Computed values

crystal  space group  system  functional  calculated band gap [eV]  expt.
BiSb$_{3}$Te$_{6}$  Cm  two-dimensional crystal, 1L  PBE+D3(BJ)  0.34  bulk BiSb3Te6 (alloy, R-3m): band gap = 0.17 eV (FTIR absorption edge)
(001)-oriented orthorhombic LaInO$_{3}$ surface  -  t$_{film}$ = 8.7 Å  DFT-PBE  1.92  -
lithium arsenide Li$_{3}$As  P6/mmm  -  DFT-PBE  0.96  -
Ta3S4  C2/m  -  DFT-PBE  0.00  -